Simulation summary

compound  space group  case  method  remark  result  measured
Na2Cs2Sb2O5  Cm  -  HSE06@PBE  -  calculated VBM–CBM gap 3.74 eV  -
orthorhombic tridymite (silicon dioxide)  C222_1  -  PET-OMat-S (machine-learned potential)  -  volume per atom 15.6 Å^3/atom  volume = 15.08 Å³/atom (diffraction)
wurtzite zinc sulphide  P6_3mc  -  PBE+D3  -  volume per atom 19.9 Å^3/atom  volume = 19.81 Å³/atom (diffraction)
Co4NbTi  F-43m  (111)-plane biaxial strain: +1.2%  MACE-MPA-0 (machine-learned potential)  -  volume per atom 12.8 Å^3/atom  -
CuIn  P4/mmm  -  PET-OMAD-S (machine-learned potential)  -  volume per atom 16.7 Å^3/atom  -
CsCl-type ruthenium aluminide  -  -  r2SCAN+rVV10  -  second-order elastic constant C44 141.0 GPa; νH 0.277; longitudinal sound speed in the polycrystalline material 6.952 km/s; polycrystalline transverse sound velocity 3.864 km/s; Debye temperature (elastic) 541.7 K  Poisson's ratio = 0.28 (polycrystal, experimental column of Table 8)
zinc germanium nitride  P3m1  -  LDA  -  frequency of the lowest Γ-point optical mode (negative values denote imaginary frequencies) 120.8 cm⁻¹  -
ZnCd3Se4  Cm  -  HSE06@PBE  -  calculated VBM–CBM gap 1.58 eV  -
rock-salt yttrium monoselenide  Fm-3m  P = 1.5 GPa  GGA-PBEsol  -  lattice parameter a 5.660 angstrom; crystallographic density Dx 6.149 g cm⁻³; mean nearest-neighbour (NN) spacing 2.830 angstrom; min. Y–1NN distance 2.830 angstrom; longest Y–X distance (X = first-shell neighbor) 2.830 angstrom; ΔV/V -1.649 %  YSe (NaCl type, Fm-3m) at ambient pressure: a = 5.711 Å (298 K)
Nb2Cu  P4/mmm  -  PET-OMat-S (machine-learned potential)  -  incompressibility 145 GPa  -
Ru2SrGeO6  P4/mmm  P = 2 GPa  r²SCAN  doubtful  D(E) averaged from about 0.2 eV below to about 0.2 eV above EF 0.239 states/eV per atom; largest local spin magnetic moment μ_spin 1.029 μ_B  -
NaPF6  R-3  on the lattice of NaAsF6  LDA  -  calculated VBM–CBM gap 7.26 eV  -
NiPdGeSi  Pm  -  PET-OMat-S (machine-learned potential)  -  formation energy -0.37 eV/atom  -
SrCa3S  Pm-3m  -  GGA-PBE  -  volume per atom 37.5 Å^3/atom  -
Pb3Zn3SSe5  P3m1  -  HSE06  -  calculated VBM–CBM gap 0.72 eV  -
CuNiMn2Sb2  R3m  under uniaxial strain of -1.6% in the [0001] direction  GGA-PBEsol  -  D(E) averaged from about 0.2 eV below to about 0.2 eV above EF 0.398 states/eV per atom; degree of spin polarisation around EF -5.99 %; largest local spin magnetic moment μ_spin 3.835 μ_B; energy difference ΔE with respect to the unstrained lattice 1.927 meV per atom; applied uniaxial stress (σ > 0 for tension) -2.238 GPa  -
PtRuMn6N2  P4/mmm  -  MACE-MPA-0 (machine-learned potential)  -  second-order elastic constant C44 114.5 GPa  -
Na3Cr3GeO8  P2/m  -1% uniaxial strain along [010]  GGA-PBEsol  -  volume per atom 10.6 Å^3/atom  -
3R-WS2  R3m  -  rev-vdW-DF2  -  incompressibility 59 GPa  WS2 (P63/mmc): bulk modulus = 61 GPa
Ti3HfC3N  R3m  (0001)-plane biaxial strain: -1.5%  PET-OMat-S (machine-learned potential)  -  volume per atom 10.4 Å^3/atom  -
NbZrSi2  Pm  -  GGA-PBEsol  -  volume per atom 16.2 Å^3/atom  -
TiZrS6  -  sheet, isotropic in-plane strain of +1.5%  HSE06  -  calculated Eg (direct) 1.583 eV  -
R-niobium(V) oxide  -  -  LDA  -  volume per atom 13.4 Å^3/atom  volume = 14.64 Å³/atom (diffraction)
VCoSe4  Cmmm  P = 2.5 GPa  LDA  -  longest Se–X distance (X = first-shell neighbor) 2.388 angstrom; ΔV/V -2.117 %  -